Benchmark for D022 Mn3Ga (I4/mmm)

### Lattice constant a
| source | value | notes |
|---|---|---|
| DFT-PBEsol | 3.727 Å | calculated |
| lab | 3.91 Å | D0_22, polycrystal, annealed at 400 C, XRD Rietveld refinement |
| lab | 3.909 Å | Al3Ti type, powder, 300 K, XRD Rietveld refinement |
| lab | 3.912 Å | tetragonal D0_22, 300 K, X-ray diffraction |

### Density
| source | value | notes |
|---|---|---|
| DFT-PBEsol | 8.064 g/cm³ | calculated |
| lab | 7184 kg/m³, or 7.184 g/cm³ | tetragonal, 300 K, from X-ray cell |

### Band gap
| source | value | notes |
|---|---|---|
| DFT (LDA) | 0.00 eV | calculated |
| DFT-PBEsol | 0.00 eV | calculated |
| revPBE | 0.00 eV | calculated |
| revTPSS | 0.00 eV | calculated |
| DFT-r2SCAN | 0.00 eV | calculated |
| DFT-PBE | 0.00 eV | calculated |
| rSCAN | 0.00 eV | calculated |
| lab | 0 eV | tetragonal DO22, a metal, no gap |